## GeSi3O8 (C2)
r2SCAN results
computed max. energy gap near EF: 5.617 eV
computed energy of the lowest unoccupied state relative to the highest occupied state: 5.617 eV

## magnesium telluride (MgTe) (P6_422, #181), (10-10)-oriented surface, film 14.2 angstroms in thickness
PBE results
ionisation energy: 5.7 eV

## ZnSiPAs (Cc, #9)
GLLB-SC results
computed bandgap energy: 2.0 eV

## pyrite-type NiS2 (Pa-3)
r2SCAN results
remark: doubtful: it includes the strain energy of another functional's geometry
formation energy: -0.3 eV atom⁻¹
experiment: formation enthalpy = -125 kJ/mol